Hf3Ru2Pt in P4/mmm, No. 123 by SOGGA → D(E) averaged from about 0.2 eV below to about 0.2 eV above EF 0.545 states/eV per atom
LuNi2B2C in I4/mmm, No. 139 by DFT-LDA → D(E) averaged from about 0.2 eV below to about 0.2 eV above EF 0.492 states/eV per atom
Pd2In3 in P-3m1, No. 164, +1% [11-20] uniaxial strain by TASK → D(E) averaged from about 0.2 eV below to about 0.2 eV above EF 0.264 states/eV per atom
V in Pm-3n, No. 223 by SCAN → D(E) averaged from about 0.2 eV below to about 0.2 eV above EF 1.209 states/eV per atom, E − E_bcc 45.13 meV per atom
HfNbCr4 in F-43m, No. 216, -1.5% biaxial strain parallel to (110) by GGA-PBEsol → D(E) averaged from about 0.2 eV below to about 0.2 eV above EF 0.635 states/eV per atom, E(ε) − E(0) 6.980 meV per atom, mean in-plane stress σ∥ (positive = tensile) -5.383 GPa
L12 Pt3Cd, +1.6% biaxial strain parallel to (001) by r²SCAN+SOC → D(E) averaged from about 0.2 eV below to about 0.2 eV above EF 0.883 states/eV per atom, avg. Fermi velocity vF 3.848 10⁵ m/s, E(ε) − E(0) 4.496 meV per atom, mean in-plane stress σ∥ (positive = tensile) 2.619 GPa
HfZr2TiN4 in Pmm2, No. 25 by MS2 → D(E) averaged from about 0.2 eV below to about 0.2 eV above EF 0.289 states/eV per atom
Zr2TiSn in P4/mmm, No. 123 by HSE → D(E) averaged from about 0.2 eV below to about 0.2 eV above EF 0.737 states/eV per atom, avg. Fermi velocity vF 3.151 10⁵ m/s
TaNb3C2Sb2 in P3m1, No. 156 by r²SCAN → D(E) averaged from about 0.2 eV below to about 0.2 eV above EF 0.486 states/eV per atom
SrMnCoP2 in I-4m2, No. 119 by r²SCAN → D(E) averaged from about 0.2 eV below to about 0.2 eV above EF 0.498 states/eV per atom, G_VRH 60.43 GPa, Young's modulus (Voigt–Reuss–Hill average) 150.1 GPa, single-crystal elastic constant C11 228.5 GPa, single-crystal elastic constant C12 62.10 GPa, single-crystal elastic constant C13 62.87 GPa
VTiCN in P4/nmm, No. 129 by AM05 → D(E) averaged from about 0.2 eV below to about 0.2 eV above EF 0.516 states/eV per atom
MgB in R-3m, No. 166 by WC → D(E) averaged from about 0.2 eV below to about 0.2 eV above EF 0.230 states/eV per atom, avg. Fermi velocity vF 7.001 10⁵ m/s
TiTaNbIr in F-43m, No. 216, -1% biaxial strain parallel to (001) by HSE → D(E) averaged from about 0.2 eV below to about 0.2 eV above EF 0.628 states/eV per atom, avg. Fermi velocity vF 4.255 10⁵ m/s, E(ε) − E(0) 4.521 meV per atom, mean in-plane stress σ∥ (positive = tensile) -4.292 GPa
Sc2RuAl in P4/mmm, No. 123, at 1.5 GPa by r²SCAN → D(E) averaged from about 0.2 eV below to about 0.2 eV above EF 0.389 states/eV per atom, avg. Fermi velocity vF 5.180 10⁵ m/s
L10 VIr in P4/mmm, +1.8% shear strain between [110] and [001] by DFT-LDA → D(E) averaged from about 0.2 eV below to about 0.2 eV above EF 1.104 states/eV per atom, avg. Fermi velocity vF 4.397 10⁵ m/s
Ti3AuAl2 in P4/mmm, No. 123 by r²SCAN+SOC → D(E) averaged from about 0.2 eV below to about 0.2 eV above EF 0.877 states/eV per atom
Ti2HfSb in P4/mmm, No. 123 by DFT-LDA → D(E) averaged from about 0.2 eV below to about 0.2 eV above EF 1.118 states/eV per atom, avg. Fermi velocity vF 2.388 10⁵ m/s
BaLa3Pd in Pm-3m, No. 221 by AM05 → D(E) averaged from about 0.2 eV below to about 0.2 eV above EF 2.268 states/eV per atom
La2CoGe in R3m, No. 160 by GGA-PBEsol → D(E) averaged from about 0.2 eV below to about 0.2 eV above EF 1.010 states/eV per atom, avg. Fermi velocity vF 2.023 10⁵ m/s
NiCuSn4 in P4/mmm, +1.2% shear strain between [110] and [001] by HSE → D(E) averaged from about 0.2 eV below to about 0.2 eV above EF 0.341 states/eV per atom, E(ε) − E(0) 0.225 meV per atom, τ_shear 0.293 GPa
OsTlOCl4 in C2/m, No. 12, +1% biaxial strain parallel to (100) by r²SCAN → D(E) averaged from about 0.2 eV below to about 0.2 eV above EF 0.438 states/eV per atom
Ag2CuAl in P4mm, No. 99 by MS-B86bl → D(E) averaged from about 0.2 eV below to about 0.2 eV above EF 0.257 states/eV per atom, avg. Fermi velocity vF 11.09 10⁵ m/s
Fe3Ge in Pm-3m, +1.6% biaxial strain in the (001) plane, other dimensions held by LDA+SOC → D(E) averaged from about 0.2 eV below to about 0.2 eV above EF 0.985 states/eV per atom, largest local magnetic moment (spin contribution) 2.165 Bohr magnetons, largest magnitude of the atomic orbital moment μL 0.069 Bohr magnetons; vs measured: unstrained Fe3Ge (Pm-3m): ordered moment 2.2 μB (for Fe, magnetization and Mossbauer spectroscopy)
NiCu2Sn2 in P-6m2 by HSE → D(E) averaged from about 0.2 eV below to about 0.2 eV above EF 0.194 states/eV per atom, G_VRH 52.53 GPa, Young's modulus (Voigt–Reuss–Hill average) 135.8 GPa, single-crystal elastic constant C11 179.7 GPa, single-crystal elastic constant C12 86.12 GPa, single-crystal elastic constant C13 56.87 GPa